compound & symmetry & case & expt. & method & remark & result \\
\hline
KBa2BiO5 & Immm & - & - & PBEsol & doubtful & orientationally averaged effective hole mass (harmonic average) 1.766 mₑ \\
Al3Sb2As & Cm & - & - & r²SCAN+SOC & doubtful: it includes the strain energy of another functional's geometry & formation energy -0.35 eV per atom \\
Cd2HgSeTe2 & Cm & +3.38% shear strain between [001] and [010] & - & HSE06 & - & calculated direct gap Eg,dir 0.808 eV; elastic strain energy 2.607 meV/atom; τ_shear 0.745 GPa \\
V4Rh4Ga2BiSb & I-4 & on the lattice of Nb4Rh4Ga2BiSb & - & PET-MAD-S 1.6 (machine-learned potential) & without LO-TO splitting & maximum zone-center phonon frequency (no LO-TO splitting) 237 1/cm \\
ordered HgGeP1.5Sb0.5 & C2 & - & - & HSE06 & - & formation energy 0.02 eV per atom \\
rocksalt zinc oxide & Fm-3m & +1.5% uniaxial strain along [001] & unstrained ZnO (P63mc): thermal conductivity 60 W/(m K) (300 K), thermal conductivity 54 W/(m K) (single crystal, along c, 300 K); unstrained ZnO (wurtzite, P63mc): thermal conductivity 60 W/(m K) (in the basal plane) & PBEsol & doubtful: two programs disagree under PBEsol & average lattice thermal conductivity at 300 K 8.425 W m⁻¹ K⁻¹; κL (⊥ c, 300 K) 8.672 W m⁻¹ K⁻¹; c-axis lattice thermal conductivity at 300 K 7.932 W m⁻¹ K⁻¹; directionally averaged lattice thermal conductivity at 300 K without isotope scattering 8.531 W m⁻¹ K⁻¹ \\
magnesium metastannate (MgSnO3) & Pnma & on the lattice of CdSnO3 & MgSnO3 (phase not stated): optical gap 3.38 eV (film, direct allowed, spray-deposited from 1:1 Mg:Sn solution, annealed at 500 C, Tauc plot) & HSE06 & - & calculated band-gap energy 3.14 eV \\
Ga2GeO5 & Cmcm & - & - & PBEsol & - & calculated direct gap Eg,dir 2.817 eV \\
L10 MnPd & P4/mmm & +3% uniaxial strain along [001] & unstrained MnPd (CuAuI type, P4/mmm): ordered moment 4.4 μB (for Mn, 298 K, neutron diffraction) & r2SCAN & - & electronic DOS in a window of about ±0.4 eV centered on the Fermi energy 0.340 states/eV per atom; maximum zone-centre vibrational frequency of the computational cell 207.0 1/cm; max. atomic spin moment ms 4.243 Bohr magnetons; elastic strain energy 3.254 meV/atom; axial stress under uniaxial loading (tensile positive) 2.312 GPa \\
InAl2Te3 & C2/m & - & - & rMGGAC & - & calculated band-gap energy 1.86 eV \\
KNa2Au3SbAs & R3m & - & - & PET-OMAD-S (machine-learned potential) & - & cell volume per atom 24.6 Å³ per atom \\
Rb2ZnGeSe4 & I-42m & - & - & r2SCAN & - & cell parameter a 8.294 Å; c-axis length 6.622 Å; crystal density 4.555 g/cm3; mean distance to the closest neighbouring atom 2.632 Å; minimum first-shell coordination distance d_min of Zn 2.514 Å; maximum first-shell Zn–neighbour separation r_max 2.514 Å \\